Simulation summary

Calculations on rutile GeO2 (space group P42/mnm) with vdW-DF-cx yield a volume of 9.8 A^3/atom. In the lab, GeO2 (P42/mnm) shows a volume of 9.20 Å³/atom (diffraction).

Calculations on ordered ZnS0.5Se0.5 (space group P3m1, trigonal) ((0001) plane strained biaxially by +2%, remaining dimensions unchanged) with Stillinger-Weber (force field) yield an elastic strain energy of 9.295 meV atom⁻¹ and an avg. in-plane stress (+ = tension) of 3.413 GPa.